Benchmark for ZrCo6Ge6 (P6/mmm)

Volume
- calculated, LDA: 12.42 Å³/atom
- calculated, r²SCAN: 12.9 Å³/atom
- calculated, r2SCAN+rVV10: 12.79 Å³/atom
- calculated, PET-MAD-S 1.6 (machine-learned potential): 12.89 Å³/atom
- calculated, SevenNet-l3i5 (machine-learned potential): 13.34 Å³/atom
- calculated, PET-OMat-S (machine-learned potential): 13.26 Å³/atom
- calculated, PBE: 13.29 Å³/atom
- calculated, WC: 12.89 Å³/atom
- calculated, SevenNet-0 (machine-learned potential): 13.33 Å³/atom
- calculated, MACE-MPA-0 (machine-learned potential): 13.38 Å³/atom
- calculated, PBEsol: 12.76 Å³/atom
- calculated, PET-OMAD-S (machine-learned potential): 12.74 Å³/atom
- expt.: 13.32 Å³/atom (diffraction)

Lattice constant c
- calculated, r²SCAN: 7.68 Å
- calculated, LDA: 7.61 Å
- calculated, PBE: 7.773 Å
- calculated, PBEsol: 7.69 Å
- expt.: 7.808 Å (diffraction)

Density
- calculated, LDA: 9.056 g/cm³
- calculated, PBEsol: 8.777 g/cm³
- calculated, PBE: 8.465 g/cm³
- calculated, r²SCAN: 8.72 g/cm³
- expt.: 8.45 g/cm³

Lattice constant a
- calculated, LDA: 4.949 Å
- calculated, PBEsol: 4.991 Å
- calculated, r²SCAN: 5.023 Å
- calculated, PBE: 5.067 Å
- expt.: 5.061 Å (single crystal, X-ray diffraction)